Computed values

We ran PBEsol on RuCuAl (Imma) (cell parameters taken from CoCuAl) and found that its density of states within about 0.2 eV of the Fermi energy is 0.552 states/eV per atom. When Mo3ReS8 (P-6m2) is calculated with PBE+D3(BJ) (remark: without LO-TO splitting), the highest-frequency Γ mode without LO–TO splitting is 467 1/cm. We ran PBEsol on Cs2SnBr4Cl2 (I4/mmm) and found that its lowest optical phonon frequency at Γ (imaginary shown as negative) is 26.93 1/cm, its average ε∞ is 3.380 and its long-wavelength index of refraction (isotropic average) is 1.839. When NiCu4 (R-3m) (ε = +2.4% along [0001], all other strain components zero) is calculated with PBEsol, the density of states within about 0.2 eV of the Fermi energy is 0.480 states/eV per atom and the E(ε) − E(0) is 4.644 meV per atom. We ran GLLB-SC on λ-Ta2O5 (Pbam) (at a pressure of 10 GPa) and found that its orientationally averaged effective hole mass (harmonic average) is 2.027 mₑ. We ran PBEsol on Sn2ZrTiO6 (P4mm) and found that its CBM effective mass is 0.32 mₑ. We ran PBE on In4AsN3 (P-43m) (uniaxial strain ε = +1.5% along [111]) and found that its lowest optical phonon frequency at Γ (imaginary shown as negative) is 82.27 1/cm. When NbAs2 (Pa-3) is calculated with r²SCAN, the density of states within about 0.4 eV of the Fermi energy is 1.101 states/eV per atom. We ran PBEsol on C (Fd-3m) (ε = -1.5% along [110], all other strain components zero) and found that its lowest optical phonon frequency at Γ (imaginary shown as negative) is 1308 1/cm, its average ε∞ is 5.855 and its long-wavelength index of refraction (isotropic average) is 2.420. Experiment gives unstrained C (diamond, Fd-3m) an electronic permittivity of 5.67 (square of refractive index, labelled sodium D line) and a refractive index of 2.417 (visible light). We ran r²SCAN on MnCoPd3Ni3 (P-4m2) (-3% (001) biaxial strain) and found that its computed bandgap is 0.00 eV. When SnSiO4 (Cc) (uniaxial strain ε = -0.5% along [100]) is calculated with r²SCAN (remark: doubtful), the orientationally averaged effective hole mass (harmonic average) is 5.284 mₑ. When LaPtBi (F-43m) (cell parameters taken from LuPtBi) is calculated with PBE, the polycrystalline shear modulus in the Voigt-Reuss-Hill approximation is 45.47 GPa, the VRH-averaged elastic modulus E is 122.8 GPa, the c11 is 218.8 GPa, the c12 is 96.44 GPa, the c44 is 37.23 GPa and the Voigt-Reuss-Hill Poisson ratio ν_VRH is 0.351. We ran PET-OMat-S (machine-learned potential) on W3MoO12 (P4mm) (+1.6% biaxial strain in the (001) plane) and found that its volume per atom is 14.6 Å3/atom. When Ga2Al4SbAs5 (P3m1) is calculated with GFN1-xTB (tight binding), the lowest optical phonon frequency at Γ (imaginary shown as negative) is -25.29 1/cm. We ran PBE+D3(BJ) on WSSe (P-3m1) (+1.2% (0001) biaxial strain) and found that its lattice parameter along the a axis is 3.255 Å, its length of lattice vector c is 12.42 Å, its mass density is 8.597 g/cm³, its average nearest-neighbor distance is 2.460 Å, its min. S–1NN distance is 2.421 Å and its maximum distance from S to its first-shell neighbors is 2.421 Å. When Li12ReMoN8 (P-4m2) is calculated with PBEsol, the total magnetic moment per atom is 0.05 Bohr magnetons per atom. We ran PBE on Na3CuBr4 (P-43m) and found that its bulk modulus K is 18 GPa. When AgInFe2Te4 (I-42m) (-1.5% (001) biaxial strain) is calculated with PBEsol, the volume per atom is 28.6 Å3/atom. When rhombohedral perovskite LaNiO3 is calculated with r²SCAN, the density of states within about 0.2 eV of the Fermi energy is 0.314 states/eV per atom. When Pb2Hg2SeTe3 (Pm) is calculated with PBEsol, the volume per atom is 33.0 Å3/atom. When tetragonal BaTiO3 (P4mm) (ε_biax = +2% in the (001) plane, all other strains zero) is calculated with PET-OMat-S (machine-learned potential) (remark: without LO-TO splitting), the highest-frequency Γ mode without LO–TO splitting is 587 1/cm. In the lab, unstrained BaTiO3 (tetragonal perovskite, P4mm) shows a highest zone-centre phonon of 520 cm⁻¹ (powder, 300 K, Raman spectroscopy). We ran PBE on VSe (P63/mmc) (remark: not the ground state) and found that its density of states within about 0.2 eV of the Fermi energy is 0.740 states/eV per atom, its average Fermi velocity is 2.415 10⁵ m/s, its degree of spin polarisation around EF is 51.57 % and its maximum local spin moment is 2.005 μ_B. When GdYPt2Pb2 (R3m) is calculated with LAK, the total magnetic moment per atom is 1.36 Bohr magnetons per atom. We ran PET-OMat-S (machine-learned potential) on NbSiC2 (R3m) and found that its formation energy is 0.13 eV atom⁻¹. When SnGeO4 (P2/c) (-2% biaxial strain in the (001) plane) is calculated with PBE, the CBM effective mass is 0.18 mₑ. When NbCoAl2 (P4/mmm) (spin-unpolarized) is calculated with PBEsol, the lattice parameter along the a axis is 3.838 Å, the length of lattice vector c is 3.822 Å, the mass density is 6.071 g/cm³ and the average nearest-neighbor distance is 2.708 Å. We ran WC+U on MnTe (R-3m) and found that its computed bandgap is 0.29 eV. In the lab, MnTe (hexagonal, P63/mmc) shows an optical gap of 1.25 eV (300 K, optical absorption and reflection). When MgPbZn3S5 (R3m) (on the lattice of MgCdZn3S5) is calculated with PW91, the CBM effective mass is 1.00 mₑ. We ran PBE0 on Sc3In2N5 (I4/mmm) (-1% (001) biaxial strain) and found that its computed bandgap is 2.01 eV. When Nd2S2Te (P-3m1) is calculated with r²SCAN (remark: doubtful: the cell isn't fully relaxed), the maximum local spin moment is 2.717 μ_B. When WMoS2Se2 (P3m1) (+2% biaxial strain in the (0001) plane) is calculated with PBE+D3(BJ), the volume per atom is 19.2 Å3/atom. We ran WC+SOC on bct Sn (I4/mmm) (ε = -3.6% along [100], all other strain components zero) and found that its density of states within about 0.2 eV of the Fermi energy is 0.541 states/eV per atom and its average Fermi velocity is 14.94 10⁵ m/s.